DFT results

TaNb2C3 (Immm), -2.25% uniaxial strain along [001], other dimensions held; PBEsol; theoretical E_gap 0.00 eV
Mo3N4Zr (P-3m1); PET-OMAD-S (machine-learned potential); atomic volume 10.3 A^3/atom
GaIn5N6 (P3m1), -3% axial strain in the [11-20] direction; GFN1-xTB (tight binding); strain energy E_s 4.117 meV/atom; axial stress under uniaxial loading (tensile positive) -2.633 GPa
TaSnSe4, sheet, +3% uniaxial strain along a shortest lattice vector, other dimensions held; PBE; electron work function 5.28 eV
yttrium orthoniobate (YNbO4) (P2_1/c), +1.2% axial strain in the [001] direction; revPBE (remark: doubtful: the differences between the cells may be largely numerical noise or rounding); conduction-band effective mass 0.70 m_0
CdMoO6Te (P-42_1m), (001) biaxial strain, ε = -1.2%; PBE+D3(BJ); lowest optical phonon frequency at Γ (imaginary shown as negative) 44.70 cm⁻¹; orientationally averaged electronic relative permittivity ε_r,∞ 4.915; static refractive index n(0) averaged over directions 2.217; Δn (n_e − n_o) -0.242 [expt.: unstrained CdMoO6Te (P-421m): size of the birefringence 0.2868 (at 514 nm, optically negative, ordinary less extraordinary index)]
CuMgO2 (R-3m); PBE+D3(BJ); DOS within ~0.2 eV of E_F 0.792 states/eV per atom; avg. Fermi velocity v_F 1.319 10⁵ m/s; spin polarization near the Fermi level -99.74 %; largest atomic spin magnetic moment 0.622 Bohr magnetons
Mg3FeSi2O8 (Pmc21); revPBE; largest atomic spin magnetic moment 3.636 Bohr magnetons
FeO6Rb2Si2 (C222_1); PBE+U; largest atomic spin magnetic moment 3.710 Bohr magnetons
Ge2PdRu (P2_1), (001) biaxial strain, ε = +2.4%; MACE-MPA-0 (machine-learned potential); atomic volume 15.3 A^3/atom
Fe2LaO6Pb (R32); SCAN; net magnetization 0.80 μB per atom
K2Ag2SeTe (P4mm), +2% biaxial strain in the (001) plane; PBEsol (remark: without LO-TO splitting); highest Γ-point phonon frequency 136 cm⁻¹
W3MoSe6Te2 (P3m1), +1.5% biaxial strain in the (0001) plane, other dimensions held; HSE06@PBE; theoretical min. direct gap 1.587 eV
HfN2W (P-3m1); revPBE (remark: doubtful: it includes the strain energy of another functional's geometry); formation enthalpy -0.78 eV per atom
magnesium monoxide (MgO), atomically thin sheet; r²SCAN; ionization potential 5.19 eV
BrSbSn2 (P-6m2); PET-OMAD-S (machine-learned potential); atomic volume 30.8 A^3/atom